{"compound": "NbTi3Si4", "space_group": "Pm", "method": "PET-OMAD-S (machine-learned potential)", "bulk modulus [GPa]": 152}
{"compound": "NaSr₂SiCl", "space_group": "P4mm", "method": "WC", "calculated band gap [eV]": 0.00}
{"compound": "monoclinic WO₃", "space_group": "P2₁/c", "method": "mBJ", "remark": "doubtful", "mean electron effective mass [m_e]": 0.44, "expt.": "electron mass 0.9 m_e (298 K, approximate value)"}
{"compound": "CdZn5S6", "space_group": "P3m1", "system": "+3% biaxial strain in the (0001) plane, other dimensions held", "method": "PBEsol+D3", "hole mass (harmonic mean over directions) [m_e]": 0.524}
{"compound": "HfZrSe₄", "system": "two-dimensional (2D) nanosheet, +3% uniaxial strain along the shortest lattice vector", "method": "hybrid DFT (HSE06)", "electron affinity [eV]": 4.88}
{"compound": "Ga₂AlP₂As", "space_group": "P3m1", "system": "(0001)-plane biaxial strain: -3.6%", "method": "DFT (PBE)", "strain normal to the (0001) plane [%]": 1.705}
{"compound": "TiO₂", "space_group": "P3₂21", "method": "PET-OMAD-S+D3(BJ) (machine-learned potential)", "volume [Å³/atom]": 19.3, "expt.": "TiO2 (P42/mnm): volume 10.39 Å³/atom (300 K, diffraction)"}
{"compound": "InB₄Sb₅", "space_group": "Cm", "method": "DFT (PBEsol)", "density of states within about 0.2 eV of the Fermi level [states/eV per atom]": 0.136}